chalcopyrite MgSiAs2 (space group I-42d), Se dopant on a Si site (Se_Si), substitution level 1/8 | DFT-LDA | calculated width of the largest electronic gap close to E_F: 0.547 eV | calculated gap between the highest occupied and lowest unoccupied levels: 0.547 eV; vs experiment: undoped MgSiAs2 (I-42d): band gap = 1.83 eV
CaMgAsO4F (space group C2/c), Na substituting for Ca, 1 in 4 | HSE06 hybrid DFT | calculated width of the largest electronic gap close to E_F: 4.427 eV | calculated gap between the highest occupied and lowest unoccupied levels: 1.688 eV | M_tot per cell: 1 μB | maximum site-projected spin moment: 0.436 μB
Mg2ZnAs2 (space group P3m1), Ag substituting for Mg (6-fold site), 1 in 12 | WC | calculated width of the largest electronic gap close to E_F: 0.546 eV | calculated gap between the highest occupied and lowest unoccupied levels: 0.000 eV
InAl7P5As3 (space group Cm), neutral vacant Al site (Va_Al) (site 7 of 7), 32-atom host supercell | HSE06 hybrid DFT (remark: doubtful: the cell, or its vacuum, may be too small for this result) | calculated width of the largest electronic gap close to E_F: 1.105 eV | calculated gap between the highest occupied and lowest unoccupied levels: 0.791 eV | maximum site-projected spin moment: 0.263 μB
Al2SSe2 (space group I4_1md), As dopant on a S site (As_S), substitution level 1/6 | PBEsol+SOC (remark: doubtful) | calculated width of the largest electronic gap close to E_F: 1.445 eV
Y2CI2 (space group R-3m), neutral vacant Y site (Va_Y), 35-atom host supercell | r²SCAN0 (remark: doubtful: differences from other cells or methods may come from unequal k-meshes, smearings or other settings) | calculated width of the largest electronic gap close to E_F: 1.640 eV | calculated gap between the highest occupied and lowest unoccupied levels: 1.640 eV
Cd2SnO4 (space group C2/m), neutral Cd vacancy, 28-atom cell | DD-PBE0 (remark: doubtful) | calculated width of the largest electronic gap close to E_F: 0.713 eV
CdHgZn3Te5 (space group Cm), neutral interstitial Hg (Hg_i), 30-atom host supercell | HSE06 hybrid DFT | calculated width of the largest electronic gap close to E_F: 0.741 eV | calculated gap between the highest occupied and lowest unoccupied levels: 0.741 eV
Ga2AlN3 (space group P31m), neutral vacant Ga site (Va_Ga) (site 2 of 2), 36-atom host supercell | DD-r²SCANH | calculated width of the largest electronic gap close to E_F: 1.740 eV | calculated gap between the highest occupied and lowest unoccupied levels: 1.259 eV | M_tot per cell: 3 μB | maximum site-projected spin moment: 0.626 μB; vs experiment: Ga2AlN3 (alloy, P63mc): band gap = 4.09 eV (film, photoluminescence peak)
stannite-type Cu2ZnGeS4 | HSE06 hybrid DFT | calculated width of the largest electronic gap close to E_F: 1.658 eV | calculated gap between the highest occupied and lowest unoccupied levels: 1.658 eV; vs experiment: band gap = 2.25 eV (stannite, 300 K, direct)
Pb3SnS4 (space group Pm), Sb dopant on a Sn site (Sb_Sn), substitution level 1/4 | vdW-DF2 | calculated width of the largest electronic gap close to E_F: 0.340 eV | calculated gap between the highest occupied and lowest unoccupied levels: 0.000 eV
delafossite CuGaO2 (space group R-3m) | M08-HX | calculated width of the largest electronic gap close to E_F: 6.080 eV | calculated gap between the highest occupied and lowest unoccupied levels: 6.080 eV; vs experiment: band gap = 2.55 eV (powder, optical absorption)